Computed values

Crystal	Space group	System	measured	Functional	Remark	Result
triclinic Ag<sub>2</sub>Ba<sub>2</sub>Se<sub>3</sub>	P-1	-	-	HSE12	-	calculated widest gap near the Fermi level 2.333 eV; calculated gap between filled and empty levels 2.333 eV
MgCdTe2	Pmn21	-	-	DFT-HSE06	-	calculated widest gap near the Fermi level 2.289 eV; calculated gap between filled and empty levels 2.289 eV
monoclinic O<sub>6</sub>Sr<sub>2</sub>TiZr	C2/m	neutral Ti<sub>Zr</sub>, 40 atoms/cell	-	DFT-HSE06	-	calculated widest gap near the Fermi level 3.772 eV; calculated gap between filled and empty levels 3.772 eV
monoclinic AsS<sub>2</sub>Sb<sub>2</sub>	C2/m	B<sub>As</sub>, 1 out of 6	-	HSE06+D3(BJ)	-	calculated widest gap near the Fermi level 0.903 eV; calculated gap between filled and empty levels 0.903 eV
Ga7AlN6P2	Pm	neutral Ga vacancy (site 4 of 5), 32-atom cell	-	HISS	-	calculated widest gap near the Fermi level 0.919 eV; calculated gap between filled and empty levels 0.463 eV; net spin moment of the cell 1 μB; largest spin moment on one atom 0.672 μB
tetragonal Al<sub>2</sub>Se<sub>4</sub>Zn	P-42m	neutral Al<sub>i</sub>, 56 atoms/cell	undoped Al2Se4Zn (I-4): band gap 3.52 eV (13 K, optical energy gap)	r²SCAN+D4	-	calculated widest gap near the Fermi level 1.566 eV; calculated gap between filled and empty levels 0.000 eV
stannite Cu2ZnGeSe4	I-42m	-	Cu2ZnGeSe4 (phase not stated): band gap 1.6 eV (direct)	HSEsol	doubtful	calculated widest gap near the Fermi level 0.909 eV
cubic MgO<sub>2</sub>	Pa-3	Br<sub>Mg</sub>, 1 out of 8	MgO2 (Pa-3): optical gap 4.41 eV (nanostructure, UV-Vis absorption)	DFT-HSE06	-	calculated widest gap near the Fermi level 2.578 eV; calculated gap between filled and empty levels 1.840 eV; net spin moment of the cell 3 μB; largest spin moment on one atom 1.181 μB
NaAg3HfS4	P-43m	neutral Hf vacancy, 36-atom cell	-	HISS	-	calculated widest gap near the Fermi level 1.787 eV; calculated gap between filled and empty levels 0.000 eV; net spin moment of the cell 4 μB; largest spin moment on one atom 0.539 μB
rhombohedral Ca<sub>2</sub>LuO<sub>6</sub>Sb	R-3	neutral v<sub>Ca</sub>, 40 atoms/cell	-	DD-r²SCANH	-	calculated widest gap near the Fermi level 4.851 eV; calculated gap between filled and empty levels 0.000 eV; net spin moment of the cell 2 μB; largest spin moment on one atom 0.419 μB
AlPSSe3	P1	neutral S vacancy, 36-atom cell	-	DFT (LDA)	-	calculated widest gap near the Fermi level 1.341 eV; calculated gap between filled and empty levels 1.341 eV
rhombohedral Al<sub>7</sub>As<sub>3</sub>Sb<sub>4</sub>	R3m	neutral Sb<sub>As</sub> (site 2 of 3), 42 atoms/cell	-	HSE03	-	calculated widest gap near the Fermi level 0.967 eV; calculated gap between filled and empty levels 0.967 eV